Simulation summary

Calculations on the trigonal MgBe2N2(10-11) surface in P-3m1 with r²SCAN yield an ionization energy of 4.10 eV.
Calculations on Mg3Al2Se6 in R-3m with r2SCAN+rVV10 yield a magnetic moment of 0.00 μB per atom.
With r²SCAN, we obtain for Hf2MnB2 in P4/mbm a formation energy of -0.65 eV per atom.
Calculations on AgZn2Al in R-3m with r²SCAN yield a formation energy of 0.00 eV per atom.
With ab initio molecular dynamics (r2SCAN, at a learned potential's melting point), we obtain for cubic CaAuBi (remark: with its light atoms made heavier) a mean diffusion coefficient of the melt's atoms at the calculated melting point, by ab initio dynamics of 1.4 10⁻⁵ cm²/s.
With r2SCAN+U, we obtain for rhombohedral In3VO6 in R-3 (remark: the magnetic order is undecided) a largest atomic moment of 1.57 μB, a magnetisation of 0.19 T and a lead of parallel spins over the best other order of 0.0 meV per magnetic atom.
With diffusion Monte Carlo on cohesion (with LDA's fixed nodes), we obtain for hexagonal BaAl(BO3)F2 in P63/m a cohesive energy by diffusion Monte Carlo of 6.15 eV per atom.
Calculations on half-Heusler TiNiSn with r²SCAN yield a volume of 17.2 Å³ per atom. In experiments on it, the volume is 17.47 Å³/atom (diffraction).
Calculations on tetragonal Ag2MgSnS4 in P-4 with r²SCAN yield a formation energy of -0.55 eV per atom.
Calculations on orthorhombic Nb3MoRu in Cmcm with r2SCAN+rVV10 yield a shear modulus of 100.8 GPa and a Young's modulus of 264 GPa.
Calculations on triclinic LaBi3Ni4O12 in P1 with r2SCAN+U yield a density of 8.38 g/cm³ and an energy above competing phases of 36 meV/atom.
With r²SCAN, we obtain for Cr23C6-type Ni23B6 a density of 8.51 g/cm³, an energy above competing phases of 29 meV/atom, a cohesive energy of 5.14 eV/atom and a states at Fermi level of 0.74 per eV per atom.
Calculations on tetragonal TbCr4Al8 in I4/mmm with r²SCAN yield a bulk modulus of 98 GPa.
With r²SCAN, we obtain for monoclinic Zn2TiON2 in P21 a bulk modulus of 155 GPa.
Calculations on tetragonal CuFe2GaTe4 in I-42m with UppASD on a fit to orders in HSE06 (remark: near the ordering temperature) yield a frequency of the highest magnons at 300 K of 10.1 THz.
Calculations on Ba2HOI in Cmme with diffusion Monte Carlo on cohesion (with LDA's fixed nodes, against r2SCAN+rVV10) yield a correction by diffusion Monte Carlo to the cohesive energy of -0.16 eV per atom.
Calculations on cubic MoZn3 in Pm-3m with derived from the RPA on formation and cohesion (on r2SCAN's orbitals) yield a formation energy of a compound per Zn atom by the RPA of -0.08 eV.
Calculations on Mg2TeO5 in Cmcm with derived from diffusion Monte Carlo on cohesion (with LDA's fixed nodes) and from the RPA on formation and cohesion (on r2SCAN's orbitals) yield a shortfall of the RPA's cohesive energy of 0.08 eV per atom.
With r²SCAN, we obtain for hexagonal Ir9In5B4 in P-62m a bulk modulus of 196 GPa.
Calculations on rhombohedral Hg3Al2Se6 in R3 with r²SCAN yield a volume of 27.9 Å³ per atom.
With HSE, we obtain for GaAl2As3 in Cc a calculated band gap of 2.08 eV.
Calculations on triclinic Mg4ZrN4 in P-1 with r²SCAN yield a shear modulus of 57 GPa and a Young's modulus of 146 GPa.
Calculations on NaGeSbTe3 in P3m1 with G₀W₀@r2SCAN, before the exciton yield a calculated band gap by G0W0, before the exciton of 1.26 eV.
Calculations on the trigonal TbFe2Al(10-10) surface in P-3m1 with r²SCAN yield a surface energy of 1.42 J/m².